PBEsol gives TiSi2C3 (space group P3m1, no. 156) (remark: doubtful) an electron effective mass of 0.87 m_0. LDA gives ordered Ga0.5Al1.5O3 (space group Cm, no. 8) an electron effective mass of 0.38 m_0. r2SCAN predicts that MnZrO3 (space group R3c, no. 161) (-2% biaxial strain parallel to (0001)) (remark: doubtful) has an electron effective mass of 1.79 m_0. LDA predicts that SrPbTi2O6 (space group P4/mmm, no. 123) (-1% biaxial strain parallel to (001)) (remark: doubtful) has an electron effective mass of 0.57 m_0. PBE predicts that GeSi2N4 (space group P2_1/m, no. 11) (uniaxial [001] strain of +1%, laterally clamped) has an electron effective mass of 0.42 m_0. PBE gives Sc2SnO5 (space group Pnma, no. 62) an electron effective mass of 0.61 m_0. PBE gives a free-standing 2D crystal of BiSbSe3 an electron effective mass of 0.12 m_0. LDA predicts that ordered Ca0.5Sr0.5HfO3 (space group Amm2, no. 38) has an electron effective mass of 0.77 m_0. PBEsol gives KTlAl2F8 (space group Cmmm) an electron effective mass of 0.74 m_0. PBE predicts that ordered Rb0.5K0.5NbO3 (space group P4/mmm, no. 123) (uniaxial [001] strain of -0.8%) has an electron effective mass of 0.37 m_0. PBEsol gives ordered ScIn0.5Al0.5O3 (space group R3, no. 146) an electron effective mass of 0.49 m_0. PBE gives ordered Ba0.5Sr0.5ZrO3 (space group P4/mmm, no. 123) (at p = 8 GPa) an electron effective mass of 0.49 m_0. PBE+U gives CaSrTi2O6 (space group Pmm2) (-1.5% biaxial strain in the (001) plane) (remark: doubtful: it relaxed to a cell whose proportions differ from the given one's by over 8%) an electron effective mass of 0.67 m_0. r2SCAN gives cubic CsO4Cl (space group F-43m) an electron effective mass of 0.56 m_0. r2SCAN predicts that NaTaSO2 (space group P4/mmm, no. 123) (-2% biaxial strain parallel to (110)) has an electron effective mass of 0.30 m_0. PBE predicts that cubic barium metatitanate (space group Pm-3m, no. 221) (at p = 6 GPa) (remark: doubtful: the differences between the cells may be largely numerical noise or rounding) has an electron effective mass of 0.58 m_0. In experiments on BaTiO3 (P4mm), the electron mass is 6.5 m_e (n-type). LDA predicts that Al4PAs2Sb (space group R3m) has an electron effective mass of 0.34 m_0. PBE predicts that normal spinel Mg2TiO4 (space group Fd-3m) (remark: doubtful) has an electron effective mass of 2.79 m_0. PBE predicts that Ga3Al3P2As4 (space group P3m1, no. 156) ([1-100], [0001] shear strain component = +1.12%) (remark: doubtful) has an electron effective mass of 0.11 m_0. rev-vdW-DF2 predicts that herzenbergite (stannous sulfide) (uniaxial [001] strain of +0.5%) has an electron effective mass of 0.20 m_0. When unstrained SnS (orthorhombic, Pnma) is measured, the electron mass is 0.45 m_e (density-of-states). PBEsol gives CdMgTe2 (space group P3m1) (-1.6% biaxial strain in the (0001) plane) an electron effective mass of 0.11 m_0. r2SCAN gives AgAlO2 (space group P63/mmc) (+0.5% biaxial strain in the (0001) plane) an electron effective mass of 0.53 m_0. PBEsol+U gives HfGe3O8 (space group P2/m) (on the lattice of HfTi3O8) an electron effective mass of 0.19 m_0. WC predicts that Y2ScAlO6 (space group P-6m2, no. 187) (at p = 9 GPa) has an electron effective mass of 0.85 m_0. PBEsol+D3(BJ) predicts that LiSe2O2Cl (space group Imm2, no. 44) has an electron effective mass of 1.42 m_0. r2SCAN gives ScAlO3 (space group C2/c) an electron effective mass of 2.59 m_0. PW91 predicts that ordered Sn0.5Si0.5O2 (space group C2/m, no. 12) has an electron effective mass of 0.57 m_0. vdW-DF-cx gives Hf2ZrSiO8 (space group I-4m2, no. 119) (-0.75% biaxial strain parallel to (001)) an electron effective mass of 0.57 m_0. revPBE predicts that ordered W0.5Mo0.5O3 (space group P4cc, no. 103) (+1% biaxial strain parallel to (110)) has an electron effective mass of 0.23 m_0. GLLB-SC predicts that a free-standing 2D crystal of ordered Hf0.75Ti0.25Se2 (-0.5% in-plane uniaxial strain perpendicular to the shortest lattice vector) has an electron effective mass of 0.44 m_0. BLYP+U gives MnBiS2Cl (space group C2/m) (+3% biaxial strain in the (001) plane, other dimensions held) an electron effective mass of 0.41 m_0. PBEsol predicts that cubic strontium titanium trioxide (uniaxial [110] strain of -2%) has an electron effective mass of 0.53 m_0. Experimentally, SrTiO3 (Pm-3m) has an electron mass of 1.5 mₑ (a cyclotron mass, at a low temperature, by quantum oscillations, on electron-doped single crystals).